DFT results

Y₂GeSiO₇ [No. 8], nitrogen incorporated on the oxygen sublattice (N(O)) (site 5 of 5), 1/21 substitution by DFT (PBE) (remark: doubtful) => maximum local spin moment 0.278 μB
GeBi₂Te₄, titanium incorporated on the bismuth sublattice (Ti(Bi)) (site 2 of 2) in a sheet, 1/8 substitution by DFT (PBE) => maximum local spin moment 0.936 μB
Hg₂SeTe [No. 160], neutral selenium vacancy (V(Se)), 28-atom supercell, elemental reference states by PET-MAD-S 1.6+D3(BJ) (machine-learned potential) => ΔEf 1.4 eV
IrWO₄ [No. 65], (100) face, 9.8 Å thick by CHGNet 0.3.0 (machine-learned potential) => surface energy 0.9 J/m²
Zr₂Hf₂CN₃ [No. 160], sulfur incorporated on the nitrogen sublattice (S(N)) (next to 6 Zr), 1/12 substitution by DFT (r2SCAN) => N(E) within ~0.4 eV of EF 0.249 states/eV per atom
gallium telluride (GaTe), neutral gallium on the tellurium site (Ga(Te)) in a sheet, 36-atom supercell by hybrid DFT (HSE06) (remark: doubtful) => E_vac − E_VBM 4.8 eV
Bi₃Fe₄V₄As [No. 215] by DFT (r2SCAN) => average electron effective mass 0.69 m_0
magnesium oxide (MgO), (001)-oriented slab, approximately 8 Å thick, with Zn on the outermost Mg sites by DFT (PBE) => E_vac − E_VBM 4.9 eV
scandium oxide (Sc₂O₃) [No. 167], (0001) face, 9.4 Å thick by DFT (LDA) => E_vac − E_VBM 8.4 eV
Mo₃SeS₂Te₃, two-dimensional structure by DFT (r2SCAN) (remark: doubtful: it includes the strain energy of another functional's geometry) => alloy formation energy referenced to the corresponding MoSTe and MoSeTe sheets 7.488 meV/atom
MoTaSSe₃ [No. 156], bromine incorporated on the sulfur sublattice (Br(S)), 1/4 substitution by rev-vdW-DF2 => a 3.357 angstrom, c-axis length 12.71 angstrom, mean dopant-site bond length (CN = 3) 2.631 angstrom, relative change in volume per atom 0.298 %
AlScN₂ [No. 33], neutral nitrogen vacancy (V(N)) (site 2 of 2), 32-atom supercell by DFT (r2SCAN) => net spin magnetization integrated over the cell 1 μB, maximum local spin moment 0.090 μB
SnSiO₄ [No. 113], (001) face, 11.9 Å thick by HSE03 => calculated electronic band gap 1.4 eV
RuNiSi4 [P4/mmm], (101) surface, 12.8 Å film by DFT (PBE) => surface energy 1.0 J/m²
AlH3 [Pnnm], (010) surface, 3.7 Å film by DFT (PBE) => electron affinity (EA) 3.0 eV
Cd₂SSe [No. 156], (11-20) face, 8.4 Å thick by PBE+D3(BJ) => electron affinity (EA) 4.2 eV
lithium hexafluorohafnate (Li₂HfF₆) [No. 162], neutral hafnium on the lithium site (Hf(Li)), 27-atom supercell by DFT (PBE) => average nearest-neighbor outward relaxation at the defect site -0.001 angstrom, largest displacement magnitude among host-lattice atoms 0.931 angstrom
Al₅GaAs₆ [No. 25], magnesium incorporated on the aluminum sublattice (Mg(Al)) (site 1 of 3), dopant: Mg, 20% by DFT (PBE) => a 4.019 angstrom, unit-cell parameter b 12.35 angstrom, c-axis length 5.850 angstrom, mean dopant-site bond length (CN = 4) 2.630 angstrom, relative change in volume per atom 2.614 %
Al₃Ga₂As₅ [No. 8], (11-20) face, 8.0 Å thick by hybrid DFT (HSE06) => electron affinity (EA) 3.9 eV
MgZn3O4 [Pm], neutral Li interstitial, 32-atom cell by PBE+D3(BJ) => calculated largest Eg near the Fermi energy 1.260 eV, calculated energy of the lowest unoccupied state relative to the highest occupied state 0.000 eV; vs observed: MgZn3O4 (alloy, P63mc): band gap 3.83 eV (film, optical absorption)
MoWN₂ [No. 31] by PET-OMAD-S (machine-learned potential) => VRH shear modulus G 188.3 GPa, isotropic Young's modulus in the Voigt–Reuss–Hill (VRH) scheme 480.5 GPa
Hf2TiCN2 [Imm2], (010) surface, 4.5 Å film by DFT (r2SCAN) => workfunction 2.4 eV
AlGa₃As₂Sb₂ [No. 25], neutral arsenic vacancy (V(As)) (next to 2 Al and 2 Ga), 32-atom supercell by PBEsol+D3 => calculated energy of the lowest unoccupied state relative to the highest occupied state 0.000 eV
W3MoSe4Te4 [Pmm2], As substituting for Te (next to 1 Mo and 2 W), 1 in 8 by PBE+D3(BJ) => a 3.384 angstrom, unit-cell parameter b 13.10 angstrom, c-axis length 5.848 angstrom, mean dopant-site bond length (CN = 3) 2.538 angstrom, relative change in volume per atom -2.221 %
Ag2Ni3Sn2 [Cm], (010) surface, 4.0 Å film by r²SCAN+rVV10 => N(E) within ~0.2 eV of EF 0.858 states/eV per atom
molybdenum ditelluride (MoTe₂) [No. 11], two-dimensional structure, 2-layer by PBE+D3(BJ) => energy of cleavage 0.6 J/m²
ilmenite-type MgGeO3 [R-3], (11-20) surface, 7.4 Å film by DFT (PBEsol) => average nearest-neighbour interatomic distance 1.878 angstrom, vertical distance between the film's topmost and bottommost nuclei 6.692 angstrom, closest atom–atom distance 1.790 angstrom
CuS2 [Pa-3], neutral O interstitial, 24-atom cell by DFT (PBE) => N(E) within ~0.4 eV of EF 0.457 states/eV per atom
MgNaAs [No. 129] by DFT (PBEsol) => calculated electronic band gap 1.0 eV
ZnHgSeTe [R3m], neutral Te-on-Se antisite, 28-atom cell, from the pure elements by revPBE+D3(BJ) (remark: doubtful: it includes the strain energy of another functional's geometry) => ΔEf 0.2 eV
CdI2-type hafnium disulfide, zirconium incorporated on the hafnium sublattice (Zr(Hf)), 1/9 substitution by optB88-vdW => substitutional energy 0.2 eV
Bi₂MnSe₄ [No. 2] by hybrid DFT (HSE06) (remark: not the ground state) => maximum local spin moment 4.421 μB; vs observed: Bi2MnSe4 (C2/m): ordered moment 3.45 μB (single crystal, for Mn, 4.2 K, single-crystal neutron diffraction)